formula, space group, lab value, functional, shear modulus (VRH average) [GPa], Hill Young's modulus EH [GPa], C11 [GPa], C12 [GPa], C44 [GPa], ν_VRH
HgTe, F-43m, "shear modulus 14.7 GPa, Young's modulus 39.4 GPa (290 K, Hill average from single-crystal stiffnesses), C11 54.8 GPa (zincblende, 290 K), C12 38.1 GPa (zincblende, 290 K), C44 21.16 GPa (single crystal, 290 K, ultrasonic), Poisson's ratio 0.35 (290 K, Hill average from single-crystal stiffnesses)", r²SCAN, 13.53, 36.50, 50.13, 35.04, 20.01, 0.348